Computed values

At the HSE level, CoNiZn2 [P4/mmm, No. 123] shows a lowest zone-centre optic mode frequency (negative when imaginary) of 147.7 cm-1.
At the PET-OMat-S (machine-learned potential) level, Al2AsBi [C222, No. 21] shows an average volume per atom of 28 Å³/atom.
At the r²SCAN level, LiYOSe [R3m, No. 160] shows an electron effective mass of 0.48 m_0.
At the HISS level, ordered In0.25Al0.75P [Amm2, No. 38] shows a theoretical electronic band gap of 2.4 eV.
At the HSE level, Al2SSe2 [I41md] shows a theoretical direct gap Eg,dir of 3.603 eV.
At the HSE level, zinc blende aluminum antimonide shows a theoretical electronic band gap of 1.8 eV. In experiments on it, the band gap is 1.6 eV.
At the HSE level, Ba2Cu2HfSe4S [Cm, No. 8] (remark: doubtful: it includes the strain energy of another functional's geometry) shows a ΔE_mix vs. C2/m Ba2Cu2HfS5 and C2/m Ba2Cu2HfSe5 of 7.519 meV per atom.
At the PET-MAD-S 1.6 (machine-learned potential) level, Pt2Ni2CuRu3 [Fmmm] (+2% biaxial strain in the (001) plane) shows a lowest zone-centre optic mode frequency (negative when imaginary) of 46.97 cm-1.
According to r²SCANh+SOC, ordered Ca2AsCl0.5I0.5 [R-3m, No. 166] has a theoretical direct gap Eg,dir of 2.490 eV.
According to HSE, La3As2S [Immm] has a bulk modulus B of 75 GPa.
According to GGA-PBEsol, SrCu2GaSn [Imm2, No. 44] (remark: without LO-TO splitting) has a highest Γ-point phonon frequency of 212 cm-1.
According to GGA-PBEsol, SrAlGaTe4 [I222, No. 23] has an average volume per atom of 32 Å³/atom.
According to r²SCAN, Al4AsSb3 [P-4m2] has a bulk modulus B of 60 GPa.
According to GGA-PBEsol, ScRhAgAu [Pmmm, No. 47] has an isotropic aggregate VP of 4.643 km s⁻¹, an aggregate shear-wave velocity VS of 2.425 km s⁻¹ and a θD^el of 319.7 K.
According to r²SCAN+D4+SOC, MgAt2 [P42/nmc, No. 137] has a direction-averaged hole mass mh (harmonic mean) of 0.442 m_0.
According to HSE, YScGe2 [Amm2, No. 38] has a ΔEf of -0.9 eV/atom.
At the WC level, NbW [Fd-3m, No. 227] (-1% uniaxial strain along [001]) shows a density of states N(E) averaged over approximately EF ± 0.2 eV of 0.635 states/eV per atom and an average electron speed at the Fermi level of 7.463 10⁵ m/s.
According to GW (G₀W₀@r²SCAN), ZnVO3 [Cmcm] has a theoretical electronic band gap of 3.1 eV.
According to PET-OMAD-S (machine-learned potential), ordered GaAs0.8Sb0.2 [Imm2, No. 44] (on the lattice of Al5As4Sb) (remark: without LO-TO splitting) has a highest Γ-point phonon frequency of 251 cm-1.
According to PET-MAD-S 1.6 (machine-learned potential), MgGaTlSe2Te2 [C2, No. 5] (+4.5% shear strain between [001] and [010]) (remark: without LO-TO splitting) has a highest Γ-point phonon frequency of 266 cm-1.
At the HSE level, ordered AlP0.6As0.2Sb0.2 [R3m, No. 160] shows a theoretical direct gap Eg,dir of 1.464 eV and a direction-averaged hole mass mh (harmonic mean) of 0.288 m_0.
At the GGA-PBEsol level, ordered Zn2Se0.5S0.5Po [I-4, No. 82] (+3% uniaxial strain along [110]) shows an average volume per atom of 26 Å³/atom.
At the DD-RSH-CAM level, trirutile-type magnesium tantalate (-0.8% uniaxial strain along [110]) shows a theoretical direct gap Eg,dir of 5.577 eV. As measured, MgTa2O6 (P42/mnm) has an optical gap of 4.28 eV (at an unstated temperature, from the absorption edge in transmission, on a single crystal).
At the GGA-PBEsol level, Y2Al [I4/mcm] (on the lattice of Y2Ga) shows a density of states N(E) averaged over approximately EF ± 0.2 eV of 1.498 states/eV per atom, a direction-averaged ωp of 2.876 eV, a basal-plane Drude plasma energy ħω_p of 2.522 eV, an intraband plasma frequency ωp (E ∥ c) of 3.476 eV, a direction-averaged resistivity scaling figure of merit (ρ0λ) of 13.94 10⁻¹⁶ Ω m² and a bulk resistivity × MFP, basal plane of 15.03 10⁻¹⁶ Ω m².